DFT results

zinc-blende indium phosphide (F$\bar{4}$3m, cubic) | HSE06 | theoretical direct gap E$_g$,dir 1.304 eV [observed: band gap = 1.35 eV (sphalerite, at Γ)]
B$_3$As$_2$Bi (P3m1, trigonal), on the lattice of B3As2Sb | PBEsol (remark: doubtful: the gap is so narrow that the bands may be crossed or inverted) | theoretical direct gap E$_g$,dir 0.876 eV
TiSiC2 (R3m) | GW (G0W0 from PBE) | theoretical direct gap E$_g$,dir 1.935 eV
ScAlAs$_2$ (P3m1, trigonal) | GW (G0W0 from PBE) | theoretical direct gap E$_g$,dir 2.463 eV
boron nitride (P$\bar{6}$m2, hexagonal), at 6 GPa | GW (G0W0 from PBE) | theoretical direct gap E$_g$,dir 5.849 eV [observed: BN (hexagonal (h-BN), P63/mmc): smallest direct gap = 6.45 eV (film, doped, 300 K, photocurrent excitation spectroscopy)]
zinc-blende ZnSe | GW (G0W0 from PBE) | theoretical direct gap E$_g$,dir 2.364 eV [observed: band gap = 2.7 eV (zincblende, 298 K)]
fluorite CdF2 (Fm-3m) | HSE06@PBE | theoretical direct gap E$_g$,dir 5.652 eV [observed: smallest direct gap = 8.4 eV]
zinc-blende aluminum phosphide (F$\bar{4}$3m, cubic), +3% biaxial strain in the (001) plane, other dimensions held | HSE06@PBE | theoretical direct gap E$_g$,dir 3.514 eV [observed: unstrained AlP (F-43m): smallest direct gap = 3.6 eV (298 K, at zone centre)]
wurtzite silicon carbide, +1.6% biaxial strain in the (0001) plane | PBEsol0 | theoretical direct gap E$_g$,dir 5.523 eV [observed: unstrained SiC (3C, F-43m): smallest direct gap = 6.0 eV (298 K)]
zinc-blende beryllium selenide (F$\bar{4}$3m, cubic) | r2SCANh | theoretical direct gap E$_g$,dir 5.742 eV [observed: smallest direct gap = 5.5 eV (zincblende, direct gap at zone centre)]
Al$_2$BP$_3$ (P3m1, trigonal), -2.4% biaxial strain in the (0001) plane, other dimensions held | HSE06 | theoretical direct gap E$_g$,dir 2.290 eV
B$_2$NAs (P$\bar{4}$m2, tetragonal), +2% biaxial strain in the (001) plane, other dimensions held | HSE06 | theoretical direct gap E$_g$,dir 0.860 eV
fluorite-type SrCl2 (Fm-3m), -1% biaxial strain in the (110) plane | GW (G0W0 from PBE) | theoretical direct gap E$_g$,dir 8.094 eV [observed: unstrained SrCl2 (Fm-3m): band gap = 7.5 eV]
2H-SnS2 (P-3m1), -1% biaxial strain in the (0001) plane | GW (G0W0 from LDA) | theoretical direct gap E$_g$,dir 2.648 eV [observed: unstrained SnS2 (CdI2 type, P-3m1): smallest direct gap = 2.88 eV (single crystal, forbidden direct transitions, optical absorption)]
wurtzite gallium nitride (P6$_3$mc, hexagonal), +1.6% biaxial strain in the (11-20) plane, other dimensions held | PBEsol | theoretical direct gap E$_g$,dir 1.610 eV [observed: unstrained GaN (wurtzite, P63mc): band gap = 3.4 eV (optical)]
MgInAlO$_4$ (R3m, rhombohedral) | PBEsol | theoretical direct gap E$_g$,dir 2.834 eV
Cs$_2$Sb$_2$Al$_2$O$_7$ (P$\bar{3}$m1, trigonal) | r2SCAN+rVV10 | theoretical direct gap E$_g$,dir 3.983 eV
CaMg2As2 (P-3m1), at 3 GPa | HSE06@PBE | theoretical direct gap E$_g$,dir 2.663 eV
SnSi$_7$ (P$\bar{4}$m2, tetragonal) | PBEsol | theoretical direct gap E$_g$,dir 0.252 eV
Cs2AgSbCl6 double perovskite (Fm-3m), at 4 GPa | PW91 | theoretical direct gap E$_g$,dir 2.304 eV
Al$_2$PSb (P$\bar{4}$m2, tetragonal), +1.5% uniaxial strain along [001], other dimensions held | HSE06 | theoretical direct gap E$_g$,dir 1.232 eV
trigonal yttrium oxyfluoride | HSE06@PBE | theoretical direct gap E$_g$,dir 6.841 eV [observed: band gap = 7.2 eV (powder)]
hexagonal zinc telluride (P6$_3$mc, hexagonal), -2.4% biaxial strain in the (0001) plane | PBEsol | theoretical direct gap E$_g$,dir 1.261 eV [observed: ZnTe (P63mc): band gap = 2.3 eV (nanostructure, micro-photoluminescence of single nanowires at room temperature)]
BaTe3 (P-421m), on the lattice of BaSe3 | SCAN (remark: doubtful: this method may have relaxed the cell to another structure than the given one) | theoretical direct gap E$_g$,dir 0.827 eV